Within GGA-PBEsol, a film with its surfaces parallel to the (001) planes of Hf<sub>2</sub>PtAu (about 13 Å thick (on the ordered crystal's own axes)) is found to have a calculated band gap of 0.00 eV.

Within r2SCAN meta-GGA, Cl substituting for S in LaAuS2 (Pnnm) (1 in 16) is found to have a substitution energy of 0.82 eV.

Within r2SCAN meta-GGA, Ti<sub>4</sub>Cu<sub>5</sub>Ag<sub>7</sub> (#215) is found to have a formation energy of 0.13 eV per atom.

Within HSEsol, a C<sub>N</sub> center in La<sub>2</sub>NiN<sub>2</sub> (#139) (1 in 10) (remark: doubtful: the average over energy may be far from the value at the Fermi level itself, and can even change the other way) is found to have a density of states within about 0.4 eV of the Fermi level of 0.227 states/eV per atom.

Within HISS, the Ag<sub>2</sub>SnS<sub>2</sub>Te (1 0 0) surface (#36) (18.4 Å film) is found to have an ionization potential of 6.12 eV.

Within sX-LDA, the Cs<sub>2</sub>NH<sub>5</sub> (0 1 0) surface (#8) (8.8 Å film) (remark: doubtful: it includes the strain energy of another functional's geometry) is found to have a surface energy of 0.18 J/m².

An In<sub>Cd</sub> center (site 3 of 4) in ordered CdSe<sub>0.5</sub>Te<sub>0.5</sub> (#8) (1 in 16) was studied in r²SCAN+D3(BJ)-ATM, where its substitution energy equals 0.92 eV.

Within HSE06 hybrid DFT, the (110) surface of LaYAgCu (P4mm) (5.0 Å film) is found to have a density of states within about 0.2 eV of the Fermi level of 0.915 states/eV per atom.

Within r2SCAN meta-GGA, the (11-20) surface of Sc4Pt2CuZn (R-3m) (4.6 Å film) is found to have a density of states within about 0.2 eV of the Fermi level of 0.830 states/eV per atom.

Within HSE06 hybrid DFT, the La<sub>3</sub>Pt<sub>3</sub>Ni (1 0 0) surface (#44) (8.1 Å film) (remark: doubtful: it includes the strain energy of another functional's geometry) is found to have a surface energy of 1.05 J/m².

Within GGA-PBEsol, AgSnSiSe<sub>4</sub> (#5) is found to have a volume of 27.9 Å³ per atom.

ordered Ti<sub>2</sub>GaSn<sub>1.5</sub>Ge<sub>1.5</sub> (#8) was studied in DFT-LDA, where its density of states within about 0.4 eV of the Fermi level equals 0.417 states/eV per atom.

Within sX-LDA, a Ga<sub>Mn</sub> center in CsLiMnTe<sub>2</sub> (#119) (1 in 5) (remark: not the ground state) is found to have a calculated widest gap near the Fermi level of 1.185 eV, a calculated gap between filled and empty levels of 0.345 eV, a net spin moment of the cell of 19 μB and a largest spin moment on one atom of 4.692 μB.

Within r2SCAN meta-GGA, a neutral In<sub>Au</sub> center in NiAuIn<sub>4</sub> (#123) (24-atom cell) is found to have a density of states within about 0.4 eV of the Fermi level of 0.348 states/eV per atom.

Within GGA-PBEsol, SbTeSe (#12) is found to have a bulk modulus of 22 GPa.

the MoSn<sub>2</sub>O<sub>6</sub> (0 0 1) surface (#136) (19.4 Å film) was studied in DFT-LDA (remark: doubtful: it includes the strain energy of another functional's geometry), where its surface energy equals 0.26 J/m².

The (110) surface of Sn5Te6 (C2/m) (12.4 Å film) was studied in HSE06 hybrid DFT (remark: doubtful: it includes the strain energy of another functional's geometry), where its surface energy equals 0.16 J/m².

the Ti<sub>2</sub>BN (0 0 1) surface (#63) (7.5 Å film) was studied in HSE06 hybrid DFT, where its density of states within about 0.2 eV of the Fermi level equals 0.438 states/eV per atom.

Y3Sc2 (C2/c) was studied in PET-MAD-S 1.6 (machine-learned potential) (remark: without LO-TO splitting), where its highest zone-center phonon frequency equals 176 cm⁻¹.

Within HSEsol, the TiV<sub>3</sub> (0 0 1) surface (#63) (6.3 Å film) is found to have a work function of 4.84 eV.

the La<sub>3</sub>Pt<sub>2</sub>NiSn<sub>3</sub> (10-10) surface (#189) (6.6 Å film) was studied in GGA-PBEsol, where its work function equals 2.79 eV.

Within HSE06 hybrid DFT, AuGaSe2 (I-42m) is found to have a volume of 27.3 Å³ per atom.

Within HSE03, the Ta<sub>4</sub>MoCr (1 1 0) surface (#123) (4.5 Å film) (remark: doubtful: it includes the strain energy of another functional's geometry) is found to have a surface energy of 2.82 J/m².

Sn substituting for Al in Ti2Co4GaAl (P4/mmm) (1 in 4) was studied in PBEsol+DMFT, where its largest lasting moment of a d shell in the paramagnet equals 0.439 μB and its largest instantaneous moment of a d shell equals 1.582 μB.

Cs<sub>2</sub>AgFeCl<sub>6</sub> (#225) was studied in HSE06 hybrid DFT (remark: not the ground state), where its largest spin moment on one atom equals 4.175 μB. Experiment gives Cs2AgFeCl6 (Fm-3m) an ordered moment of 3.5 μB (for Fe, 1.5 K, neutron powder diffraction).

A film with its surfaces parallel to the (100) planes of Mn<sub>3</sub>Ga<sub>2</sub>Al<sub>2</sub> (about 8 Å thick (on the ordered crystal's own axes), with Tl for the outermost Al) was studied in GGA-PBEsol, where its mean distance to the nearest neighbour equals 2.545 Å, its height between the outermost atoms equals 7.919 Å and its distance from a replaced site to the nearest atom of the rest of the film equals 2.786 Å.

A neutral Va<sub>Se</sub> center (site 3 of 4) in MoVS<sub>2</sub>Se<sub>2</sub> (#6) (24-atom cell) was studied in DFT-LDA, where its density of states within about 0.4 eV of the Fermi level equals 0.244 states/eV per atom, its net spin moment of the cell equals 0.000 μB and its largest spin moment on one atom equals 0.000 μB.

Within r2SCAN meta-GGA, Nb<sub>2</sub>MoAl<sub>2</sub> (#2) is found to have a lattice constant a of 2.818 Å, a lattice constant b of 4.505 Å, a lattice constant c of 7.026 Å, a density of 6.794 g/cm³, a mean distance to the nearest neighbour of 2.683 Å and a mean distance from Nb to its 14 nearest neighbours of 2.959 Å.

Within GGA-PBEsol, a neutral V<sub>Re</sub> center in Rb<sub>2</sub>ReFCl<sub>5</sub> (#107) (36-atom cell, from the pure elements) (remark: doubtful: the cell's symmetry or starting geometry may have kept it from a lower structure) is found to have a formation energy of 5.58 eV.

A neutral S<sub>Sn</sub> center in TiSnS<sub>2</sub>Se<sub>2</sub> (#164) (54-atom cell) was studied in r²SCAN+D3(BJ), where its mean outward shift of the defect site's first shell of neighbours equals -0.107 Å and its largest shift of a host atom equals 0.114 Å.

The (001) surface of Hf2Pd2Au (Cmcm) (9.7 Å film) was studied in HSE03 (remark: doubtful: it includes the strain energy of another functional's geometry), where its surface energy equals 1.60 J/m².

the HfPtPd<sub>2</sub> (1 0 0) surface (#139) (7.9 Å film) was studied in r²SCAN+D3(BJ), where its surface energy equals 2.56 J/m².